{"compound": "Pb₃CdS₂Se₂", "space_group": "R3m", "method": "HSE", "calculated E_gap [eV]": 1.00}
{"compound": "CsKBe₂Br₆", "space_group": "Cm", "system": "(100) in-plane biaxial strain of -0.75%", "method": "HSE", "calculated E_gap [eV]": 5.62}
{"compound": "InFeB₂O₆", "space_group": "R3̄", "system": "under uniaxial strain of +1% in the [112̄0] direction", "method": "HSE", "remark": "not the ground state", "calculated E_gap [eV]": 3.52}
{"compound": "α-AgAlO₂", "system": "(0001) in-plane biaxial strain of +1%", "method": "vdW-DF", "calculated E_gap [eV]": 1.64, "observed": "unstrained AgAlO2 (R-3m): optical gap 3.6 eV (powder, diffuse reflectance)"}
{"compound": "Nb₃RuCN₂", "space_group": "Immm", "method": "r2SCAN+rVV10", "calculated E_gap [eV]": 0.00}
{"compound": "wurtzite GaN", "space_group": "P6₃mc", "system": "uniaxial strain ∥ [11̄00]: +2.4%, transverse dimensions constant", "method": "N12-SX", "calculated E_gap [eV]": 3.24, "observed": "unstrained GaN (wurtzite, P63mc): band gap 3.4 eV (at Γ)"}
{"compound": "InAl₄SbAs₄", "space_group": "R3m", "method": "HSE", "calculated E_gap [eV]": 1.34}
{"compound": "KAsF4", "space_group": "C2", "system": "+1.5% biaxial strain in the (001) plane", "method": "GW (G0W0@r2SCAN)", "calculated E_gap [eV]": 8.42}
{"compound": "Lu2NbBiO8", "space_group": "C2", "method": "HISS", "calculated E_gap [eV]": 3.77}
{"compound": "Ba2GaSi3", "space_group": "Pmm2", "method": "rev-vdW-DF2", "calculated E_gap [eV]": 0.00}
{"compound": "Sr₂P₂O₇", "space_group": "C2/m", "system": "sheared by +1.12% between the [001] and [010] axes", "method": "r2SCAN+D4", "calculated E_gap [eV]": 5.60}
{"compound": "TiTaSe", "space_group": "P4/nmm", "method": "HSE06+D3(BJ)", "calculated E_gap [eV]": 0.00}
{"compound": "La₃GaO₆", "space_group": "Cmc2₁", "system": "P = 12 GPa", "method": "PBEsol0", "calculated E_gap [eV]": 6.35}
{"compound": "MgBi₂HfO₆", "space_group": "R3", "system": "sheared by +4.5% between the [112̄0] and [0001] axes", "method": "HSE", "remark": "doubtful: the k-points may have missed a band edge, or a crossing of bands", "calculated E_gap [eV]": 4.37}
{"compound": "CrFe₄Cu", "space_group": "F4̄3m", "method": "HSEsol", "calculated E_gap [eV]": 0.00}
{"compound": "Zr4ZnInN2", "space_group": "P-6m2", "system": "on the lattice of Ti4ZnInN2", "method": "HSE", "calculated E_gap [eV]": 0.00}